Ba₂SH₂ (space group I4/mmm, no. 139) (at the lattice parameters of Ra₂SH₂) was studied in HSE06, where its absorption edge at α = 10 μm⁻¹ equals 4.070 eV, its power reflection coefficient at 589 nm equals 12.78 %, its refractive index at a wavelength of 589 nm equals 2.113, its Im(ñ) at 589 nm equals 0.000, its refractive index at a wavelength of 193 nm equals 2.168 and its Im(ñ) at 193 nm equals 1.663. Within SevenNet-0 (machine-learned potential), NaCrHfTe₄ (space group Cm, no. 8) is found to have a lowest zone-centre optic mode frequency (negative when imaginary) of 40.16 cm^-1. Experimentally, unstrained Mn3P (Fe3P type, I-4) has a = 9.178 Å (X-ray diffraction). Experimentally, unstrained Mn3P (I-4) has a density of 6.7 g/cm³. Within PBEsol, Mn3P (space group I-4) (-0.8% uniaxial strain along [001]) is found to have an a of 8.800 Å, a unit-cell edge length c of 4.331 Å, a calculated density of 7.753 g/cc, an average distance from each atom to its closest neighbor of 2.228 Å, a minimum first-shell distance around Mn of 2.211 Å and a largest Mn–ligand distance in the first coordination shell of 2.785 Å. Within RPA@r2SCAN, V₃WCN₂ (space group Imm2, no. 44) is found to have a formation energy from the elements of -0.67 eV/atom. VFeCo₆ (space group P6̄m2, no. 187) was studied in r2SCAN (remark: doubtful: the run may have ended in a false, metastable or unconverged electronic or spin state), where its lowest zone-centre optic mode frequency (negative when imaginary) equals -406.3 cm^-1. Ba₄Pd (space group Fdd2, no. 43) was studied in MACE-MPA-0 (machine-learned potential), where its arithmetic mean of the Voigt and Reuss shear moduli equals 6.41 GPa, its Hill Young's modulus E_H equals 16.38 GPa, its ν_H equals 0.277, its longitudinal sound velocity v_l (polycrystalline) equals 2.284 km s⁻¹, its shear sound speed (polycrystalline) equals 1.268 km s⁻¹ and its Debye temperature from elastic constants equals 110.8 K. In the lab, unstrained Ag2SiO3 (P212121) shows a volume of 13.35 Å³/atom (diffraction). silver metasilicate (space group P2₁2₁2₁, no. 19) ((001) biaxial strain, ε = +0.75%) was studied in PBEsol, where its cell volume per atom equals 13.2 Å3/atom. Within PBEsol, Rb2Hg3Ti2S8 (space group P-1) is found to have a cell volume per atom of 26.3 Å3/atom.